Simulation summary

tetragonal Ru2Ge3 [No. 139] | LDA | net magnetization 0.15 μB per atom
tetragonal AgFeVF6 [No. 102] | r2SCAN | net magnetization 0.67 μB per atom
TiWAl4 [F222] | r2SCAN | net magnetization 0.24 μB per atom
hexagonal RhCo [No. 187], +2.4% biaxial strain in the (10-10) plane, other dimensions held | PBEsol | net magnetization 1.25 μB per atom
trigonal LiCdFeF6 [No. 163] | r2SCAN | net magnetization 0.00 μB per atom
K6TiVO7 [Pc] | r2SCAN | net magnetization 0.07 μB per atom
FePt [Pm-3m] | rSCAN | net magnetization 1.86 μB per atom; vs measured: FePt (P4/mmm): net moment = 1.7 μB/atom
rokühnite (H4FeO2Cl2), +1.5% biaxial strain in the (010) plane | HSE06 | net magnetization 0.44 μB per atom; vs measured: unstrained H4FeO2Cl2 (C2/m): saturation moment per atom = 0.4722 μB (in a saturating field, 4 K, static-field magnetization)
trigonal WReSe3Te [No. 156] | PBEsol | net magnetization 0.05 μB per atom
orthorhombic CoPt2Ni [No. 47], -4.5% biaxial strain in the (001) plane | LDA | net magnetization 0.63 μB per atom
MnPtGa2 [Fm-3m], on the lattice of MnCoGa2 | LDA | net magnetization 0.00 μB per atom
monoclinic Li2Cr4O7 [No. 15] | r2SCAN | net magnetization 0.00 μB per atom